Calculations on the ordered Hf$_{0.8}$Zr$_{0.2}$N (0 1 0) surface (space group Immm) (9.1 Å film) with DFT-PBE yield a computed band gap of 0.00 eV.
With DFT-PBE, we obtain for the D019 Fe$_3$Ga (0001) surface (6.2 Å film) a magnetization M of 1.66 μB per atom.
Calculations on NiPtCo$_2$Al$_8$ (space group P422) with MACE-MPA-0 (machine-learned potential) yield a Hill-averaged shear modulus G$_H$ of 50.69 GPa, a VRH-averaged elastic modulus E of 132.8 GPa, a frequency of the highest optical mode at Γ in the computed cell of 351.6 cm⁻¹, an alloy formation enthalpy from the I422 parent compounds PtCoAl$_4$ and NiCoAl$_4$ of 2.509 meV per atom, a Voigt-Reuss-Hill Poisson ratio ν$_{VRH}$ of 0.310 and a polycrystalline longitudinal sound velocity of 5.733 km/s.
With MACE-MPA-0 (machine-learned potential), we obtain for a neutral Si monovacancy (VSi) in ordered CoGe$_{0.25}$Si$_{0.75}$ (space group R3) (32-atom cell, from the pure elements) a defect formation energy of 1.77 eV.
With DFT-PBEsol, we obtain for the CsCNO (1 0 0) surface (space group Pnma) (11.7 Å film) an IP of 5.85 eV.
Calculations on ordered Sn$_{0.5}$Ge$_{0.25}$Si$_{0.25}$ (space group R-3m) with PET-OMAD-S (machine-learned potential) yield a Hill-averaged shear modulus G$_H$ of 21.97 GPa, a VRH-averaged elastic modulus E of 57.81 GPa, a stiffness matrix element C11 of 83.62 GPa, a stiffness matrix element C12 of 36.17 GPa, a stiffness matrix element C13 of 33.14 GPa and a stiffness matrix element C33 of 99.84 GPa.
With DFT-PBEsol, we obtain for Ag substituting for Pt in Hf2IrPtSi2 (space group Pmc21) (1 in 4) a near-Fermi-level density of states (DOS, window half-width ≈ 0.4 eV) of 0.429 states/eV per atom.
Calculations on a (0 0 1)-oriented surface of BaCO$_3$ (barium carbonate) (space group Pnma) (17.7 Å film) with HSE06@PBE yield a computed direct band gap of 4.943 eV.
With DFT-r2SCAN, we obtain for a neutral Zr vacancy (site 2 of 2) in HfZr3O8 (space group I-42m) (24-atom cell, from the pure elements) (remark: doubtful: it includes the strain energy of another functional's geometry) a defect formation energy of 17.00 eV.
Calculations on yavapaiite-type BaMoP$_2$O$_8$ with DFT-PBEsol yield a magnetization M of 0.17 μB per atom.
Calculations on 3C-carborundum (space group F-43m) with DFT (LDA) yield a cell volume per atom of 10.2 Å³ per atom. In the lab, it shows a volume of 10.35 Å³/atom (diffraction).
Calculations on ZrTiGeSi$_3$ (space group C2) with PET-MAD-S 1.6 (machine-learned potential) (remark: without LO-TO splitting) yield a top zone-centre optical mode of 385 cm⁻¹.
With DFT-PBE, we obtain for the MoGeO$_4$ (0 1 0) surface (space group Cmmm) (6.7 Å film) (remark: not the ground state) a specific surface energy of 0.74 J/m2.
With r2SCAN+rVV10, we obtain for an ultrathin sheet of 1T-stannic selenide (space group P-3m1) (1 layer) a computed band gap of 1.03 eV. When bulk SnSe2 (CdI2 type, P-3m1) is measured, the band gap is 1.03 eV (single crystal, 77 K, indirect, forbidden transitions, phonon energy ignored, optical absorption edge).
With PET-OMat-S (machine-learned potential), we obtain for a neutral Al-on-In antisite defect (AlIn) (site 1 of 3) in In$_3$Al$_2$P$_3$As$_2$ (space group Cm) (30-atom cell, from the pure elements) a defect formation energy of -0.70 eV.
With DFT-PBEsol, we obtain for SrCaCu$_3$O$_5$ (space group Imm2) a cell volume per atom of 11.7 Å³ per atom.